Relaxed structures from a DFT study of InSb (F-43m) with B on 3.12% of the In sites (4.5×10²⁰ cm⁻³); periodic array of neutral dopants, at the undoped r2SCAN+rVV10 lattice

They can include metastable forms, forms that only their symmetry keeps from distorting, and reference structures, such as a clean host or a free molecule. Many lattices were held, and may come from another functional.

A doped cell (1 B, 31 In and 32 Sb atoms), relaxed in r2SCAN on the undoped crystal's lattice:
64
Lattice="13.0415 0 0 0 13.0415 0 0 0 13.0415" pbc="T T T"
B 0.001 -0.001 0
In 6.522 -0.001 0
In 9.876 3.164 0.008
In 0.001 6.52 -0.001
In 3.169 9.871 0.005
Sb 1.381 1.376 1.376
Sb 11.665 11.659 1.376
Sb 8.15 1.629 1.632
Sb 4.846 4.842 1.604
Sb 11.411 4.892 1.631
Sb 1.633 8.146 1.631
Sb 8.198 8.195 1.604
Sb 4.894 11.407 1.63
In 9.877 0.004 3.167
In 13.036 3.165 3.166
In 0.009 9.87 3.168
In 3.171 13.033 3.167
In 6.506 3.259 3.26
In 3.262 6.501 3.26
In 9.781 6.535 3.26
In 6.538 9.779 3.26
Sb 4.846 1.604 4.844
Sb 1.607 4.84 4.844
Sb 11.436 8.195 4.844
Sb 8.2 11.433 4.843
Sb 11.412 1.629 4.892
Sb 8.151 4.889 4.888
Sb 4.891 8.149 4.887
Sb 1.631 11.41 4.891
In 0.001 -0.001 6.521
In 3.262 3.258 6.506
In 9.781 3.26 6.532
In 0.001 6.518 6.519
In 6.521 6.519 6.52
In 3.262 9.78 6.531
In 9.782 9.778 6.506
In 6.523 13.039 6.519
Sb 1.633 1.628 8.15
Sb 11.411 11.408 8.148
Sb 8.198 1.606 8.194
Sb 11.436 4.842 8.194
Sb 4.89 4.888 8.151
Sb 8.153 8.148 8.152
Sb 1.607 8.197 8.194
Sb 4.846 11.433 8.195
In 6.537 3.259 9.779
In 3.261 6.536 9.778
In 9.782 6.502 9.781
In 6.508 9.779 9.779
In 3.171 0.002 9.873
In 0.009 3.168 9.871
In 13.037 9.873 9.872
In 9.874 13.034 9.87
Sb 4.894 1.629 11.409
Sb 8.199 4.84 11.436
Sb 1.632 4.893 11.408
Sb 11.411 8.147 11.408
Sb 4.845 8.196 11.434
Sb 8.149 11.41 11.408
Sb 11.665 1.376 11.661
Sb 1.38 11.662 11.663
In 3.17 3.168 13.031
In 6.522 6.519 13.039
In 9.873 9.871 13.031
